Crystal, Symmetry, System, Theory, Remark, Result, measured
AgBa2KBr6, "R3, no. 146", -, r2SCAN, -, total (electronic + ionic) dielectric constant 6.7, -
BiPbAu, "F-43m, no. 216", -, rev-vdW-DF2, without LO-TO splitting, highest optical phonon frequency at Γ 79 cm^-1, -
Sn2Ca4SeO7, "Pm, no. 6", -, MACE-MPA-0 (machine-learned potential), -, V/N 15.1 Å^3/atom, -
Zn4CdSe2Te3, "R3m, no. 160", -, Stillinger-Weber (force field), -, G_Hill 24.61 GPa; modulus of elasticity (Hill average) 65.03 GPa; elastic stiffness c11 99.66 GPa; elastic stiffness c12 46.85 GPa; elastic stiffness c13 39.88 GPa; elastic stiffness c33 94.34 GPa, -
ZrTi2S2Se4, C2, -, r²SCAN+rVV10, -, V/N 22.5 Å^3/atom, -
ordered Sn0.5Ge0.25Si0.25, "Pmm2, no. 25", -0.75% biaxial strain in the (001) plane, HSE06, -, V/N 27.5 Å^3/atom, -
IrCaN, "P42/mmc, no. 131", -, r2SCAN, -, heat of formation -0.75 eV atom⁻¹, -
Sr2Cu2ZnO2Se2, I4/mmm, -, HSE06, -, calculated energy band gap 1.88 eV, "band gap = 2.16 eV (powder, diffuse reflectance)"
Mo4W5, "I4/mmm, no. 139", at 10 GPa, PBEsol, -, V/N 15.1 Å^3/atom, -
Ti2Se3, "R-3c, no. 167", -, rSCAN, -, density of states within about 0.2 eV of the Fermi energy 0.628 states/eV per atom, -
AuAg3Se2, "R32, no. 155", -, LDA, -, calculated smallest valence-to-conduction band gap at the same k-point 1.093 eV, "AuAg3Se2 (I4132): band gap = 0.9 eV (powder, diffuse reflectance)"
MoHf2Sb, "P4/mmm, no. 123", -, WC, doubtful: it includes the strain energy of another functional's geometry, heat of formation -0.30 eV atom⁻¹, -
Al3Ir2La, "P6/mmm, no. 191", -, LDA (VWN), -, density of states within about 0.2 eV of the Fermi energy 0.607 states/eV per atom, -
FrGe2F5, I4/mmm, -, MS0, -, V/N 17.5 Å^3/atom, -
antiperovskite Mg3NBi, -, at 5 GPa, PBEsol, -, V/N 16.0 Å^3/atom, -
Zn2Rh3Sr, "P6/mmm, no. 191", -, PBEsol, -, V/N 17.0 Å^3/atom, -
BaSrSbCl, R3m, -, PET-MAD-S 1.6 (machine-learned potential), -, heat of formation -1.88 eV atom⁻¹, -
In2Cu2Sr, "I4/mmm, no. 139", -, PBEsol, -, electrical resistivity at 300 K 10.6 micro-ohm cm, -
Na2ThBr3Cl3, P31m, -, r²SCAN+D3(BJ)-ATM, -, heat of formation -2.22 eV atom⁻¹, -
PtRhIr2, "I-4m2, no. 119", -, SevenNet-0 (machine-learned potential), -, elastic stiffness c44 99.36 GPa; polycrystalline Poisson's ratio ν (Hill average) 0.393; polycrystalline longitudinal elastic wave velocity v_l 4.325 km s⁻¹; v_t (polycrystal) 1.817 km s⁻¹; θ_D from elastic constants 249.5 K, -
rhombohedral BiBaO3, -, +2.25% biaxial strain in the (11-20) plane, HSE03, "doubtful: the cells may differ in a second way, such as a distortion that only some of them made, so their differences needn't come from the stated change", calculated energy band gap 0.59 eV, -
WYMgSrO6, "Cm, no. 8", on the lattice of CaMgYWO6, PBEsol, -, density of states within about 0.2 eV of the Fermi energy 0.513 states/eV per atom, -
AgSF6, "Fm-3m, no. 225", -, r2SCAN, -, density of states within about 0.2 eV of the Fermi energy 0.189 states/eV per atom, -
Ba2Au, Cmce, -, PBEsol, -, density of states within about 0.2 eV of the Fermi energy 0.840 states/eV per atom, -
InAl2GaSb4, I-4, -, r2SCAN, -, calculated energy band gap 0.97 eV, -
CoIr3Ge4, Pm, -, LDA, doubtful: it includes the strain energy of another functional's geometry, CoGe–IrGe mixing energy (Pnma endmembers as reference) 7.639 meV per atom, -
Ba4TeO3, "Pm-3m, no. 221", -, PBEsol, -, CBM effective mass 0.42 m₀, -
ordered Rb0.5Li0.5Br, "Immm, no. 71", "+1.5% uniaxial strain along [100], other dimensions held", DD-r²SCANH, -, calculated energy band gap 7.26 eV, -
GaP, P63/mmc, -, optB88-vdW, -, V/N 17.9 Å^3/atom, GaP (F-43m): volume = 20.24 Å³/atom (diffraction)
CsBrI2, R-3m, -, GW (G0W0 from r²SCAN), -, calculated energy band gap 3.58 eV, -
InPO2, "R-3m, no. 166", -, SevenNet-l3i5 (machine-learned potential), doubtful: it relaxed to a cell whose proportions differ from the given one's by over 8%, wavenumber of the lowest-lying optical phonon at the Brillouin zone centre (negative if imaginary) -108.6 cm^-1, -
Zn2Cd2Be3Se7, "R3m, no. 160", -, PBEsol, doubtful, total (electronic + ionic) dielectric constant 9.9, -